First-principles data

formula & space group & functional & result & lab value \\
\hline
vacancy-ordered double perovskite Cs2ZrBr6 & - & r2SCAN+rVV10 & calculated energy gap 3.1 eV & Cs2ZrBr6 (Fm-3m): optical gap = 3.76 eV (nanostructure, UV-visible absorption onset) \\
Ba2BiI & R-3m & HSE06 & calculated energy gap 1.4 eV & - \\
Cs2TiCl6 & Fm-3m & HSE06 & calculated energy gap 3.6 eV & Cs2TiCl6 (Fm-3m): optical gap = 2.54 eV (film, optical absorption onset) \\
monoclinic AgGa2Te3I & Cm & r2SCAN+rVV10 & volume 32 Å³/atom & - \\
tetragonal SrAg2Ge2 & I4/mmm & r2SCAN & K_0 69 GPa & - \\
chalcopyrite AgAlSe2 & I-42d & HSE06 & calculated E_g^dir 2.31 eV & band gap = 2.55 eV (chalcopyrite) \\
AgGa2S3I & Cm & r2SCAN with spin-orbit coupling & VBM spin splitting (r2SCAN) 13 meV; Rashba parameter at the VBM (r2SCAN) 0.48 eV Å; r2SCAN share of the spin texture along one axis near the VBM 100 %; r²SCAN-calculated overall uniaxial share of spin polarisation at the valence band edge 100 %; r²SCAN spin-splitting energy ΔE at the CBM 1 meV & - \\
rhombohedral Ca2SbBr & R-3m & r2SCAN+rVV10 & K_0 30 GPa & - \\
orthorhombic Mg2VN3 & Cmc21 & r2SCAN & total magnetic moment per atom 0.0 μB per atom & - \\
orthorhombic Zn2VN3 & Cmc21 & r2SCAN & volume 11 Å³/atom & - \\
cubic Cs2TiBr6 & Fm-3m & r2SCAN+rVV10 & K_0 16 GPa & - \\
rhombohedral Sr2SbCl & R-3m & r2SCAN+rVV10 & formation energy -1.8 eV atom⁻¹ & - \\